DFT results

With r2SCAN, we obtain for the PtBe₄Al (0001) surface (space group P6̄m2, No. 187) an E_surf of 1.73 J/m².

With PBEsol, we obtain for ZrNb2Be2Ge2 (space group Immm) a modulus of rigidity (G) of 113 GPa and an E of 277 GPa.

Calculations on ordered SnSb₀.₅As₁.₅ (space group P3̄m1, No. 164) with r2SCAN+rVV10 yield a volume per atom of 23.7 Å^3/atom.

Calculations on GeNb₉O₉Cl₂₀F (space group Cm, No. 8) with r2SCAN+D4 yield a calculated bandgap of 1.03 eV.

Calculations on Cs₂LiAsO₃ (space group P2₁/m, No. 11) (temperature: 300) with r2SCAN yield a max. principal κL (300 K, BTE, r2SCAN) of 1.51 W/mK, a κL (avg., isotopically pure, 300 K, r2SCAN-BTE) of 1.00 W/mK, a four-phonon (4ph) share of scattering among the phonons responsible for heat transport at 300 K from the Peierls–Boltzmann equation in r2SCAN of 15.0 %, a MFP below which phonons contribute 50% of κ_lat at 300 K (r²SCAN, BTE) of 11.2 nm, a r2SCAN phonon thermal conductivity in the a direction at 300 K from Boltzmann transport theory of 0.72 W/mK and a κph(300 K) parallel to b from the Peierls–Boltzmann equation at the r²SCAN level of 1.51 W/mK.

Calculations on LaSn₆Ru₃IrTe₆ (space group R3̄, No. 148) (temperature: 300) with r2SCAN yield a c-axis κ_lat at 300 K from first-principles Boltzmann transport (r²SCAN) of 0.67 W/mK.

Calculations on Li3TaTe4 (space group P-43m) (temperature: 300) with Boltzmann equation in the hybrid HSE06 yield a HSE06-BTE ⟨κl⟩ at 300 K of 1.15 W/mK, a HSE06 Boltzmann-transport lattice thermal conductivity κl along the poorest-conducting direction at 300 K of 1.15 W/mK, a lattice thermal conductivity anisotropy ratio κ_max/κ_min at 300 K (BTE, HSE06) of 1.00, a mode-averaged phonon linewidth normalized by frequency at 300 K with the HSE06 hybrid functional of 4.4 % and a relative weight of the Wigner coherence term in κ_lat at 300 K (BTE with the HSE06 hybrid functional) of 6.62 %.

Calculations on Ag₆MoSiO₈ (space group I4₁/amd, No. 141) with r2SCAN yield a ΔHf of -1.18 eV per atom.

With an optimally tuned hybrid (PBE-based, with a spin-orbit correction), we obtain for ordered Mg₀.₅Zn₀.₅SiP₂ (space group Pc, No. 7) a calculated Eg^dir − Eg (optimally tuned hybrid) of 0.03 eV.

With r2SCAN+rVV10, we obtain for PdSiS₃ (space group C2/m, No. 12) a volume per atom of 20.7 Å^3/atom.

With HSE06, we obtain for LiAgTiO₃ (space group C2/c, No. 15) a ΔHf of -2.00 eV per atom.

Calculations on NaY₂Hf₄C₂N₅ (space group R3̄m, No. 166) with r2SCAN yield a ΔHf of -1.53 eV per atom.

Calculations on W₁₄O₃₇N (space group Pmmm, No. 47) (non-spin-polarized) with r2SCAN yield a volume per atom of 13.5 Å^3/atom.

With r2SCAN+rVV10, we obtain for Pt3In2Sb (space group P212121) a ΔHf of -0.41 eV per atom.

Calculations on NaScS₂ (space group R3̄m, No. 166) (temperature: 300, grain: 20) with Boltzmann equation in r2SCAN+rVV10 yield a κl,avg (300 K, phonon BTE, r2SCAN) of 7.37 W/mK, a minimum over directions of the lattice thermal conductivity κl at 300 K from r2SCAN Boltzmann transport of 3.81 W/mK, a lattice thermal conductivity anisotropy ratio κ_max/κ_min at 300 K (BTE, r2SCAN) of 2.40, a mean phonon Γ/ω at 300 K (r2SCAN BTE) of 1.19 %, a fraction of the phonon thermal conductivity carried by interband tunneling at 300 K (r2SCAN BTE) of 1.86 % and a direction-averaged lattice thermal conductivity κL for 20 nm grains at 300 K from dispersion-corrected r2SCAN of 4.1 W/mK.

Calculations on ScMnCo₂ (space group Fm3̄m, No. 225) with r2SCAN, Reuss's bound at 300 K yield a Reuss bulk modulus KR at 300 K (r2SCAN) of 124.9 GPa.

Calculations on CdSb₂ (space group I4₁22, No. 98) with r2SCANh yield a volume per atom of 31.9 Å^3/atom.

Calculations on the CaGd₂ThAs₄ (011̄8) surface (space group R3̄m, No. 166) with r2SCAN+rVV10 yield a VBM depth below vacuum of 4.08 eV.

With r2SCAN, we obtain for sillenite Bi₁₂TiO₂₀ a volume per atom of 16.2 Å^3/atom. As measured, Bi12TiO20 (I23) has a volume of 16.09 Å³/atom (293 K, diffraction).

Calculations on NaTaSiO₅ (space group C2/c, No. 15) with HSE06+D3 yield a net magnetization of 0.00 μB/atom.

Calculations on TlGaTeS (space group Fmmm, No. 69) with HSE06 yield a calculated direct gap Eg^dir of 0.82 eV.

With r2SCAN with the gap of HSE06, with independent particles, we obtain for YMg₃As₃ (space group R3̄, No. 148) a maximum principal index of refraction at λ = 1310 nm of 3.15.

With r2SCAN+rVV10, we obtain for the W₅Mo (101) surface (space group Cmmm, No. 65) an E_surf of 4.00 J/m².

Calculations on LiY₃O₃N (space group Pm3̄m, No. 221) with r2SCAN yield a minimum ħω_p over polarizations of 4.44 eV, a ratio of the two largest principal plasma energies (smaller/larger) of 1, an α_sol (flat surface) of 44 %, a visible light transmittance of a film 10 nm thick of 84 %, a LSPR quality factor −ε′/ε″ (λ = 633 nm) of 0.00 and a reflectance at 633 nm of 10 %.